{"compound": "trigonal In2CuCl3", "space_group": "P-3m1", "method": "GGA-PBEsol", "theoretical band gap [eV]": 0.00}
{"compound": "trigonal ordered ZnS0.5Te0.5", "space_group": "P3m1", "method": "GGA-PBEsol", "bulk modulus [GPa]": 60}
{"compound": "PbFe2HfO6", "space_group": "R3", "method": "GGA-PBEsol", "remark": "doubtful", "mean electron mass [m_e]": 7.04}
{"compound": "orthorhombic Ge5Si", "space_group": "Imm2", "system": "uniaxial strain ∥ [100]: -3%", "method": "Tersoff (force field)", "volume [Å³/atom]": 21.8}
{"compound": "rhombohedral AsSb3Se2Te4", "space_group": "R3m", "method": "MACE-MPA-0+D3(BJ) (machine-learned potential)", "bulk modulus [GPa]": 40}
{"compound": "orthorhombic PdPt2Ni", "space_group": "Pmmm", "method": "revPBE", "density of states within about 0.2 eV of the Fermi level [states/eV per atom]": 1.516, "mean Fermi velocity [10⁵ m/s]": 2.714, "spin polarisation near the Fermi level [%]": -39.35, "largest spin moment on one atom [μB]": 0.869}
{"compound": "Mg2CeCu9", "space_group": "P63/mmc", "method": "r2SCAN+D3(BJ)", "remark": "doubtful: it includes the strain energy of another functional's geometry", "energy of formation [eV/atom]": -0.11}
{"compound": "orthorhombic ordered In0.4Ga0.6P0.4As0.6", "space_group": "Imm2", "system": "under 1 GPa", "method": "LDA", "hole mass (harmonic mean over directions) [m_e]": 0.069}
{"compound": "monoclinic AlV3O6", "space_group": "Pm", "method": "SevenNet-l3i5 (machine-learned potential)", "remark": "doubtful: it relaxed to a cell whose proportions differ from the given one's by over 8%", "lowest optical phonon at the zone centre (negative if imaginary) [cm⁻¹]": 71.05}
{"compound": "rhombohedral FeMnSSe", "space_group": "R3m", "system": "+1.2% equibiaxial strain in (10-10)", "method": "vdW-DF", "remark": "doubtful", "density of states within about 0.2 eV of the Fermi level [states/eV per atom]": 0.443, "spin polarisation near the Fermi level [%]": 60.55}
{"compound": "wurtzite ZnTe", "space_group": "P63mc", "system": "-0.5% biaxial strain in the (0001) plane", "method": "GGA-PBE", "volume [Å³/atom]": 29.3, "observed": "unstrained ZnTe (P63mc): volume = 27.59 Å³/atom (diffraction)"}
{"compound": "tetragonal CoNi2Si6", "space_group": "I4/mmm", "system": "under 3 GPa", "method": "GGA-PBEsol", "volume [Å³/atom]": 12.5}
{"compound": "monoclinic CoCl2", "space_group": "C2/m", "method": "rev-vdW-DF2", "remark": "not the ground state", "largest spin moment on one atom [μB]": 2.421, "observed": "CoCl2 (rhombohedral, R-3m): ordered moment = 3.1 μB (for Co, neutron diffraction)"}
{"compound": "tetragonal InNbS4", "space_group": "I-4", "method": "GGA-PBEsol", "remark": "without LO-TO splitting", "top optical phonon [cm-1]": 418}
{"compound": "trigonal Cs4BiTaF12", "space_group": "P-3m1", "method": "PW91", "volume [Å³/atom]": 22.3}
{"compound": "orthorhombic PdCd7", "space_group": "Pmm2", "method": "GGA-PBEsol", "density of states within about 0.2 eV of the Fermi level [states/eV per atom]": 0.256}